Simulation summary

At the rev-vdW-DF2 level, ZrTaSiGe (Pmmm) shows a density of states within about 0.2 eV of the Fermi level of 0.467 states/eV per atom. According to PBE+U, NaLiMnF4 (P4122) has a volume of 13.0 Å³/atom. According to GGA-PBE, rhombohedral NbTaLi₂O₆ (R-3) (+3% biaxial strain in (0001), no Poisson relaxation) has a calculated smallest direct gap of 2.752 eV. According to GGA-PBE, rhombohedral ZrAgS₂ (R3m) has a lattice constant a of 3.627 Å, a lattice constant c of 20.67 Å, a density of 5.567 g/cm³ and a mean distance to the nearest neighbour of 2.643 Å. According to r²SCAN+rVV10, cubic CaCl₂ (Fm-3m) (remark: without LO-TO splitting) has a highest zone-center phonon of 204 cm-1. At the GW (G0W0 from LDA) level, InAl2Sb3 (P3m1) (at 1.5 GPa) shows a calculated smallest direct gap of 1.154 eV. At the GFN1-xTB (tight binding) level, trigonal AlGa₇P₈ (P3m1) ((0001) biaxial strain, ε = -3%) shows a volume of 21.3 Å³/atom. At the LDA level, cubic SnCoAu₂ (Fm-3m) shows a density of states within about 0.2 eV of the Fermi level of 1.150 states/eV per atom, a mean Fermi velocity of 3.018 10⁵ m/s, a spin polarisation near the Fermi level of -54.25 % and a largest spin moment on one atom of 0.909 μB. As measured, unstrained ZnTe (F-43m) has an electron mass of 0.13 m_e. According to GGA-PBE, zinc-blende ZnTe (+3.6% biaxial strain in (001), no Poisson relaxation) has an electron effective mass of 0.06 m_e. At the SCAN level, rhombohedral SiSn (R3m) ((0001) biaxial strain, ε = -3%) (remark: doubtful) shows an electron effective mass of 0.24 m_e. According to r²SCAN+rVV10, NaBiTi2O6 (R3) has a hole mass (harmonic mean over directions) of 2.402 m_e. According to PBE+U, orthorhombic Pd₂EuTmGe₄ (Immm) has a formation energy of -0.71 eV/atom. At the GGA-PBEsol level, tetragonal SnZnAu₂Te₄ (I-42m) shows a formation energy of -0.12 eV/atom. According to GGA-PBEsol, a sheet of SnCuO2 (+1.6% uniaxial strain along a shortest lattice vector) has an energy relative to the unstrained cell of 1.448 meV/atom and a uniaxial stress, positive in tension of 0.939 N/m. According to GGA-PBEsol, trigonal Al₂Ni (P-3m1) has a density of states within about 0.2 eV of the Fermi level of 0.404 states/eV per atom, a Drude plasma energy (mean over directions) of 6.295 eV, a Drude plasma energy (in the basal plane) of 6.244 eV, a Drude plasma energy (along c) of 6.396 eV, a resistivity times mean free path, ρλ (mean over directions) of 9.666 10⁻¹⁶ Ω m² and a resistivity times mean free path, ρλ (in the basal plane) of 10.13 10⁻¹⁶ Ω m². At the GGA-PBEsol level, Al5PAs4 (R3m) (-0.5% biaxial strain in the (0001) plane) shows a hole mass (harmonic mean over directions) of 0.272 m_e, an energy relative to the unstrained cell of 0.612 meV/atom and a mean in-plane stress, positive in tension of -0.831 GPa. According to rSCAN, β-Si₃N₄ (under an applied pressure of 5 GPa) has a hole mass (harmonic mean over directions) of 1.008 m_e. Experimentally, Al2SiO5 (sillimanite, Pnma) has a = 7.488, b = 7.681 Å (single crystal, 298 K, Pbnm setting, single-crystal X-ray diffraction, on the paper's own axes). Experimentally, unstrained Al2SiO5 (sillimanite, Pnma) has a density of 3.23 g/cm³ (specific gravity). According to GGA-PBEsol, sillimanite (Al2SiO5) (Pnma) (-1% uniaxial strain along [001]) has a lattice constant a of 7.724 Å, a lattice constant b of 5.797 Å, a lattice constant c of 7.443 Å, a density of 3.230 g/cm³, a mean distance to the nearest neighbour of 1.683 Å and a shortest distance from Si to its first shell of neighbours of 1.587 Å. According to LDA, trigonal Zn₃Hg₃SeTe₅ (P3m1) has a volume of 29.6 Å³/atom. At the GGA-PBEsol level, monoclinic GeSi₂O₆ (C2) ((001) biaxial strain, ε = +1%) shows a lattice constant a of 8.743 Å, a lattice constant b of 4.971 Å, a lattice constant c of 5.501 Å, a density of 3.123 g/cm³, a mean distance to the nearest neighbour of 1.650 Å and a shortest distance from O to its first shell of neighbours of 1.633 Å. According to PBE+D3(BJ), orthorhombic Ru₂Cl₅Br (Amm2) ((001) biaxial strain, ε = -1.5%) has a volume of 22.6 Å³/atom. According to GGA-PBE, monoclinic GeCSi₁₀ (Cm) (under +2.25% shear between [010] and [001]) (remark: without LO-TO splitting) has a highest zone-center phonon of 664 cm-1. According to LDA, rhombohedral Co₃RuSi₈ (R-3m) (+2.4% strain applied along the [1-100] axis) has a density of states within about 0.4 eV of the Fermi level of 0.381 states/eV per atom. At the GGA-PBEsol level, monoclinic Ge₃Si₃N₈ (C2) ((001) biaxial strain, ε = -1.6%) (remark: doubtful) shows a hole mass (harmonic mean over directions) of 1.267 m_e.